How well do first-principles methods describe Na9Sn4 (Cmcm)?

Volume: calculated: GGA-PBEsol 27.77 Å³/atom; GGA-PBE 28.77 Å³/atom; PET-OMat-S (machine-learned potential) 28.9 Å³/atom; r2SCAN+rVV10 27.5 Å³/atom; r²SCAN 27.95 Å³/atom; PET-MAD-S 1.6 (machine-learned potential) 27.8 Å³/atom | lab: 28.99 Å³/atom (diffraction)